Q: What does r2SCAN meta-GGA give for the (101) surface of tetragonal scheelite BiVO4 (space group I41/a) (4.7 Å film)?
A: The electron affinity is 3.41 eV.

Task: estimate the HISS+SOC result for the (010) surface plane of K2PdF3Br (space group Amm2) (t_film = 9.9 Å).
Answer: electron affinity 2.96 eV

Q: What does PBEsol+D3(BJ) give for the (001) surface plane of alpha-cristobalite SiO2 (space group P41212) (t_film = 12.3 Å)?
A: The electron affinity is 4.21 eV.
Experiment gives SiO2 (amorphous) an electron affinity of 0.9 eV (300 K, approximate).

Task: estimate the r2SCAN meta-GGA result for the (001) surface plane of CdTe (space group P42/mnm) (t_film = 11.5 Å).
Answer: electron affinity 3.72 eV
Experimentally, CdTe (F-43m) has an electron affinity of 4.28 eV.

Task: estimate the BLYP result for a (11-20) film of Sr2BiI (about 10 Å thick (on the ordered crystal's own axes), with Sb for the outermost Bi).
Answer: electron affinity 1.74 eV

Q: What does HISS give for the (11-20) surface plane of ordered Mg0.5Cd0.5S (space group R3m) (t_film = 10.2 Å)?
A: The electron affinity is 3.40 eV.

Q: What does BEEF-vdW give for the (010) surface plane of KCNSe (space group P21/c) (t_film = 7.5 Å)?
A: The electron affinity is 2.29 eV.

Task: estimate the DFT (PBEsol) result for the (001) surface plane of ZnO (space group Pbca) (t_film = 8.4 Å).
Answer: electron affinity 4.81 eV
When ZnO (P63mc) is measured, the electron affinity is 4.5 eV.

Task: estimate the DFT (PBEsol) result for the (010) surface of YAlN2 (space group Pna21) (3.5 Å film).
Answer: electron affinity 1.97 eV

Q: What does rev-vdW-DF2 give for a neutral vacancy on the Sn sublattice in a sheet of SnTeS4 (36-atom simulation cell)?
A: The electron affinity is 6.20 eV.

Task: estimate the DFT-LDA result for the (100) surface of Ca2AsH (space group P4/nmm) (10.9 Å film).
Answer: electron affinity 2.23 eV

Q: What does HSE06 hybrid DFT give for a nanosheet of SnBiSbTe4?
A: The electron affinity is 4.23 eV.